First-principles data

Task: estimate the HSE06 result for Sr2Ca3F10 [R-3m].
Answer: computed least direct gap 8.89 eV

Task: estimate the vdW-DF-cx result for 2H-MoS₂.
Answer: computed least direct gap 1.71 eV

Measurements on Mn3B2O6 (Pnnm) find a density of 3.98 g/cm³ (jimboite, measured specific gravity).
Q: What does HSE06 give for Mn₃B₂O₆ [#58]?
A: The computed least direct gap is 4.27 eV, the density is 4.09 g/cm³ and the energy above competing phases is -6 meV/atom.

Measurements on GaAgS2 (I-42d) find a band gap of 2.7 eV (77 K, photoluminescence excitation).
Task: estimate the HSE06 result for chalcopyrite GaAgS₂ [#122].
Answer: computed least direct gap 2.29 eV

Task: estimate the HSE06 result for Ti3B27O9N25 [P1].
Answer: computed least direct gap 2.12 eV

Task: estimate the HSE06 result for Cs3K2Mg4F13 [I4/mmm].
Answer: computed least direct gap 8.81 eV

Q: What does HSE06 give for VNiCuO₄ [#74]?
A: The computed least direct gap is 1.75 eV.

Q: What does HSE06 give for Ga₅CuO₈ [#216]?
A: The computed least direct gap is 0.39 eV and the computed band gap with spin-orbit coupling is 0.28 eV.

Task: estimate the HSE06 result for ReNaN₂ [#160].
Answer: computed least direct gap 2.69 eV and computed band gap with spin-orbit coupling 0.76 eV

Q: What does HSE06 give for Ba2ZnUO6 [Fm-3m]?
A: The computed least direct gap is 3.73 eV, the computed band gap with spin-orbit coupling is 3.37 eV, the density is 7.58 g/cm³ and the energy above competing phases is 39 meV/atom.

Q: What does HSE06 give for AlAuTe₂ [#72]?
A: The computed least direct gap is 1.43 eV.

In experiments on B4C (rhombohedral, R-3m), the band gap is 2.1 eV (298 K, listed as direct).
Task: estimate the HSE06 result for B₄C [#8].
Answer: computed least direct gap 4.14 eV

Q: What does HSE06 give for Dy3CdO2(BH4)2Br4F [P3] (remark: 4f levels left out)?
A: The computed least direct gap is 4.61 eV.

Task: estimate the HSE06 result for La₂SbS₅ [#41].
Answer: computed least direct gap 2.22 eV and computed band gap with spin-orbit coupling 2.16 eV

Task: estimate the HSE06 result for AgScSe₂O₈ [#12].
Answer: computed least direct gap 4.17 eV and computed band gap with spin-orbit coupling 3.89 eV

Task: estimate the HSE06 result for HgPdO2 [C2/m].
Answer: computed least direct gap 2.45 eV

Task: estimate the HSE06 result for LiAs₃O₈ [#14].
Answer: computed least direct gap 3.10 eV, computed band gap with spin-orbit coupling 3.10 eV, density 5.49 g/cm³ and energy above competing phases 63 meV/atom

Experimentally, Al0.5In0.5P (alloy, F-43m) has a smallest direct gap of 2.61 eV (film, 6e+17 carriers per cm³, p-type cladding layer in laser structure, photoreflectance). Experimentally, In0.5Al0.5P (zincblende random alloy, F-43m) has a smallest direct gap of 2.6 eV (film, low-temperature optical absorption).
Q: What does HSE06 give for AlInP₂ [#115]?
A: The computed least direct gap is 2.49 eV and the computed band gap with spin-orbit coupling is 2.20 eV.

Task: estimate the HSE06 result for CdLaB₅O₁₀ [#14].
Answer: computed least direct gap 6.52 eV

Task: estimate the HSE06 result for LaAlN2 [P4/nmm].
Answer: computed least direct gap 1.44 eV

Q: What does HSE06 give for anti-Ruddlesden-Popper Sr₄Sb₂O?
A: The computed least direct gap is 1.71 eV and the computed band gap with spin-orbit coupling is 1.37 eV.

Task: estimate the HSE06 result for TlSc₃B₄O₁₂ [#155].
Answer: computed least direct gap 2.89 eV

Q: What does vdW-DF-cx give for GeS₂ [#165]?
A: The computed least direct gap is 0.75 eV.

Task: estimate the HSE06 result for Ga₂Zn₂O₅ [#194].
Answer: computed least direct gap 3.04 eV and computed band gap with spin-orbit coupling 3.03 eV